According to HSE06, willemite-II silicon nitride (space group I-43d, cubic) has a calculated minimum vertical band gap of 5.660 eV. When Si3N4 (Fd-3m) is measured, the band gap is 4.85 eV (powder, soft X-ray emission and absorption).
According to GFN1-xTB (tight binding), zirconium disulfide (ZrS2) (space group Pca2_1, orthorhombic) has a calculated minimum vertical band gap of 0.665 eV.
At the HSE06 level, YIn2GaN4 (space group I4/mmm) (on the lattice of YSc2GaN4) shows a calculated minimum vertical band gap of 1.769 eV.
At the GLLB-SC level, cubic PTO (space group Pm-3m, cubic) shows a calculated minimum vertical band gap of 3.062 eV.
At the r2SCAN level, 1:2 ordered perovskite barium magnesium niobate (-2.4% [0001] uniaxial strain) shows a calculated minimum vertical band gap of 3.407 eV.
At the revPBE level, cesium silver antimony chloride double perovskite (-1.5% (001) biaxial strain) shows a calculated minimum vertical band gap of 2.315 eV.
According to PBE0@PBE, As1 Br1 Ga2 (space group R3m, rhombohedral) (-0.5% (0001) biaxial strain) (remark: doubtful: the step to a band edge, which was taken from another method's bands, may not hold here) has a calculated minimum vertical band gap of 2.395 eV.
At the PBE0@PBE level, B2 In1 N3 (space group Cmc2_1, orthorhombic) (+1.5% biaxial strain in (100), no Poisson relaxation) shows a calculated minimum vertical band gap of 2.418 eV.